At the r²SCAN level, the (0001) surface of Si5C2N4 (P31m) (remark: may be polar) shows an E_surf of 3.43 J m-2.
At the DD-r2SCANH with spin-orbit coupling level, ZnAl2SiAs4 (#82) shows a DD-r2SCANH minimum direct gap minus fundamental gap of 0.00 eV.
According to strained cells' stresses (r2SCAN), Cu2SiTe3 (#9) (temperature: 600, bands: hse06, carriers: electrons, doping: 19) has a longitudinal elastic constant supplied to AMSET of 96 GPa.
At the r²SCAN level, RuBO3 (R-3c) (temperature: 300) shows a 4-phonon to total scattering rate ratio for heat-carrying modes (phonon BTE, r2SCAN, 300 K) of 2.2 %, a mean free path above which phonons carry half of the heat at 300 K (Boltzmann transport, r²SCAN) of 109.6 nm and a κL(isotopically pure)/κL(natural) − 1 (r2SCAN, 300 K) of 5.7 %.
In the lab, AlN (hexagonal, P63mc) shows a formation enthalpy of -318 kJ/mol (298.15 K). According to r2SCANh, rock salt AlN has an enthalpy of formation of -1.49 eV atom⁻¹.
At the PBE0 level, BaSrGaNbO6 (#216) (remark: without LO-TO splitting) shows a top zone-centre optical mode of 827 cm-1.
At the r²SCAN level, ZnHf2S4 (#115) shows an average interband ε2 from 800 to 2500 nm of 15.2, a spectrally averaged (700–1350 nm) volume-normalised absorption of a small nanosphere in water of 20.1 μm² per μm³ and a spectrally averaged (400–700 nm) volume-normalised absorption of a small nanosphere in water of 9.8 μm² per μm³.
According to r²SCAN, NaLi3Be2F8 (Pmma) has a low-frequency dielectric constant of 7.3.
According to r²SCAN, PbGe2O6 (#150) has a shear modulus of elasticity of 98 GPa and a Young's modulus E of 253 GPa.
At the HSE level, ZrNbO3N (#14) shows a theoretical minimum vertical gap between the valence and conduction bands of 3.25 eV, a theoretical electronic band gap Eg with SOC included of 3.18 eV, a crystallographic density Dx of 6.13 g/cm3 and a formation energy ΔEcp relative to the most competing phases of 6 meV atom⁻¹.
At the r²SCAN level, SrCa2MgTe4 (R-3m) shows a V/N of 32.1 Å³/atom.
According to HSE, CdBeS2 (#122) has a theoretical minimum vertical gap between the valence and conduction bands of 3.55 eV, a theoretical electronic band gap Eg with SOC included of 3.54 eV, a crystallographic density Dx of 4.06 g/cm3 and a formation energy ΔEcp relative to the most competing phases of 45 meV atom⁻¹.
At the HSE level, CuAsSe (#62) shows a theoretical minimum vertical gap between the valence and conduction bands of 0.23 eV.
At the HSE level, Gd2W2O9 (#14) shows a theoretical minimum vertical gap between the valence and conduction bands of 4.74 eV.
At the r²SCAN level, TiNiCu2 (I4/mmm) shows a shear modulus of elasticity of 65 GPa and a Young's modulus E of 173 GPa.
At the r²SCAN level, ScAlF6 (R-3) (temperature: 300) shows a lattice thermal conductivity along the most conductive direction at 300 K (BTE, r2SCAN) of 6.90 W/m-K, a Tr(κL)/3 of the isotopically pure material at 300 K (BTE, r2SCAN functional) of 5.76 W/m-K, a 4-phonon to total scattering rate ratio for heat-carrying modes (phonon BTE, r2SCAN, 300 K) of 15.0 %, a mean free path above which phonons carry half of the heat at 300 K (Boltzmann transport, r²SCAN) of 6.2 nm, an aa component of the lattice thermal conductivity tensor at 300 K (BTE with r2SCAN force constants) of 5.19 W/m-K and a BTE-calculated b-direction phonon thermal conductivity κph at 300 K in r2SCAN of 5.19 W/m-K.
At the Boltzmann equation in r2SCAN level, Y2Mo3O12 (#2) (temperature: 300) shows an average lattice thermal conductivity at 300 K from the Boltzmann transport equation with r2SCAN of 1.82 W/m-K, a worst-direction phonon thermal conductivity kph at 300 K (Boltzmann transport, r2SCAN) of 1.58 W/m-K, a ratio of maximum to minimum directional lattice thermal conductivity at 300 K from the Boltzmann transport equation with the r2SCAN functional of 1.30, a mean relative phonon linewidth at 300 K (r2SCAN) of 3.0 % and a ratio of coherence conductivity κc to total lattice thermal conductivity κL at 300 K (BTE with the r2SCAN functional) of 29.84 %.
At the r²SCAN level, Ti6V4Fe19Si11 (#81) shows a theoretical energy gap of 0.00 eV.
According to r²SCAN, TiV6O8F6 (#12) (remark: the magnetic order is undecided) has a maximum local moment m_max of 1.52 μ_B, a volume magnetization μ0M of 0.54 T, a spin polarization ratio at the Fermi energy (absolute value) of 100 % and an energy of the lowest non-ferromagnetic order relative to the ferromagnetic state of 0.0 meV per magnetic atom.
According to Boltzmann equation in PET-MAD, on a structure that the potential relaxed and DFT didn't, CuAu2TaTe4 (#111) (temperature: 300) has a directionally averaged lattice contribution to the thermal conductivity at 300 K (MLFF + BTE) of 2.04 W/m-K, a lattice thermal conductivity along the most conductive direction at 300 K from the Boltzmann transport equation with a machine-learned potential of 2.06 W/m-K, a κL along the lowest-κ direction at 300 K (MLIP, BTE) of 2.01 W/m-K, a ratio of maximum to minimum directional lattice thermal conductivity at 300 K from the Boltzmann transport equation with a machine learning interatomic potential of 1.02, an orientation-averaged phonon thermal conductivity at 300 K excluding phonon-isotope scattering (BTE with MLIP force constants) of 2.05 W/m-K and a phonon ⟨Γ/ω⟩ at 300 K (MLIP, BTE) of 3.76 %.
At the DD-RSH-CAM with spin-orbit coupling level, hexagonal YGaO3 (P63cm) shows a theoretical difference between the lowest direct and fundamental band gaps (E_dir − Eg) in DD-RSH-CAM of 0.06 eV.
At the r²SCAN level, K8Pd6Se13 (#166) shows a net magnetization of 0.00 μB per atom.
In experiments on InP (F-43m), the formation enthalpy is -75 kJ/mol (298 K, thermochemical tables). At the r²SCAN level, zinc-blende InP (F-43m) shows an enthalpy of formation of -0.38 eV atom⁻¹.
At the PBEsol, with the gap widened to HSE06's level, CaAl2Si2-type BaMg2As2 (#164) (carriers: holes) shows an optical dielectric constant ε∞ with the gap opened to match HSE06 of 8.6 and a total (electronic + ionic) dielectric constant with the gap shifted to that of HSE06 of 16.8.